DFT results

PBEsol predicts that the point defect Ag_Au in B11 TiAu (1 in 16) has an energy of substitution of 0.8 eV. HSE06 gives the neutral point defect Sc_i in CaSc2In9 in P4/mmm (24-atom cell) a density of states N(E) averaged over approximately EF ± 0.4 eV of 0.403 states/eV per atom. HSE06 predicts that the Fe4Pt2Pd2Ni (100) surface in C2/m (5.4 Å film) has a calculated energy band gap of 0.0 eV. HSE06 gives the point defect Ge_Al (site 1 of 2) in MgZr12Al3 in P4/mmm (1 in 6) a density of states N(E) averaged over approximately EF ± 0.4 eV of 0.712 states/eV per atom. r2SCAN predicts that VNi12Sb3 in P4/mmm has a unit-cell parameter a of 3.658 Å and a unit-cell parameter c of 14.54 Å. MACE-MPA-0 (machine-learned potential) gives the Tl2PdHgCl6 (100) surface in C2/m (10.3 Å film) a surface formation energy of 0.1 J m-2. r2SCAN gives a neutral Ac interstitial in AcOH in R-3m (24-atom cell, from the pure elements) a formation energy E_f of 5.3 eV. PET-OMAD-S (machine-learned potential) predicts that the neutral point defect V_Ge (site 3 of 3) in Sn2Ge3SeTe4 in Cm (30-atom cell, from the pure elements) (remark: doubtful: it includes the strain energy of another functional's geometry) has a formation energy E_f of 0.4 eV. HSE06 predicts that Au8Al in I4/mmm (remark: doubtful: it includes the strain energy of another functional's geometry) has a heat of formation of -0.1 eV per atom. HSE06 predicts that Ir3Si2 in P-3m1 has a density of states N(E) averaged over approximately EF ± 0.2 eV of 0.169 states/eV per atom. WC predicts that HgMg2S2Se in Cm has an electron effective mass m* of 0.12 m0. PBEsol predicts that the MnFeSi (10-10) surface in P-62m (21.8 Å film) has an average nearest-neighbour interatomic distance of 2.333 Å, a geometric slab thickness excluding atomic radii of 20.49 Å and a minimum distance between any two atoms of 2.245 Å. PBEsol predicts that the neutral point defect La_Ga in La2Cu3Ga in Fmmm (36-atom cell, from the pure elements) has a formation energy E_f of 1.8 eV. HSE06 predicts that the (100) surface of Sr2CuGe2O7 in P-421m (12.4 Å film) has an E_vac − E_CBM of 2.6 eV. HSE06 gives the point defect Mg_Sn in SnGe2Si9 in Cm (1 in 4) a calculated max. energy gap near EF of 0.463 eV and a calculated HOMO-LUMO gap of 0.463 eV. r2SCAN+D3(BJ) gives Al2Se2Te in I41md (remark: doubtful: it includes the strain energy of another functional's geometry) a heat of formation of -0.8 eV per atom. HSE06 gives the neutral point defect P_i in TaNb2P3 in Cm (48-atom cell) a calculated HOMO-LUMO gap of 0.000 eV. HSE06 predicts that Rb2LiCrBr6 in P-3m1 has a unit-cell parameter a of 7.485 Å, a unit-cell parameter c of 6.487 Å, a crystal density of 3.742 g/cm3, an average nearest-neighbour interatomic distance of 2.763 Å and a minimum distance between any two atoms of 2.520 Å. r2SCAN predicts that a (110)-oriented film of Cs2RbScF6 (about 13 Å thick (on the ordered crystal's own axes), with Cl for the outermost F) has an E_vac − E_CBM of 2.0 eV. r2SCAN+rVV10 gives a 2D form of FeGeOSe in Pca21 (2 layers) (remark: not the ground state; doubtful: the cells may differ in a second way, such as a distortion that only some of them made, so their differences needn't come from the stated change) an ionization potential of 4.6 eV. HSE06 predicts that the point defect Ni_Cu (next to 4 Al and 8 Cu) in Cu5Al4 in I4/mmm (1 in 15) has an energy of substitution of -0.8 eV. PBEsol gives PtAgCu2 in I4/mmm (remark: without LO-TO splitting) a highest phonon wavenumber at q = 0 (without LO–TO splitting) of 227 cm-1. LDA gives the K2CuVSe4 (100) surface in Fddd (5.5 Å film) (remark: doubtful: it includes the strain energy of another functional's geometry) a surface formation energy of 0.9 J m-2. PBEsol+DMFT gives IrRhZn4Si2 in P-6m2 a long-time d-shell moment in the paramagnet (maximum over sites) of 0.027 μB, a maximum equal-time d-shell moment of 1.065 μB and a mass enhancement m*/m of 1.012. PBEsol gives a sheet of C in P6/mmm (2 layers) (remark: doubtful) a vacuum work function of 4.3 eV. In the lab, C (P63/mmc) shows a work function of 4.8 eV (film, 7 layers, Kelvin probe force microscopy in ultra-high vacuum). WC gives the (110) surface of LiTlSe2 in I-42d (4.2 Å film) an E_vac − E_CBM of 4.3 eV. SCAN predicts that the (001) surface of Al2Ge2O7 in C2/c (9.1 Å film) has an ionization potential of 8.3 eV. optB88-vdW gives the (111) surface of Li2PtH6 in Fm-3m (15.3 Å film) an E_vac − E_CBM of 3.2 eV. HSE06 gives Rb substituting for Cs in Cs2PtSSe in Imm2 (6.25% Rb) a unit-cell parameter a of 3.758 Å, a length of lattice vector b of 10.60 Å, a unit-cell parameter c of 7.730 Å, a mean distance between the dopant and its 17 nearest neighbours of 3.950 Å and a ΔV/V (per-atom volumes) of -0.500 %. r2SCAN gives Pt7ZnSi2 in I4/mmm a density of states N(E) averaged over approximately EF ± 0.2 eV of 0.390 states/eV per atom. vdW-DF3-opt1 gives Ba2SrAlO in P4/mmm a V/N of 30 Å³ per atom. HSE06 predicts that the neutral point defect Cs_i in Cs2PdSeTe in Imm2 (35-atom cell, from the pure elements) (remark: doubtful: it includes the strain energy of another functional's geometry) has a formation energy E_f of 1.6 eV.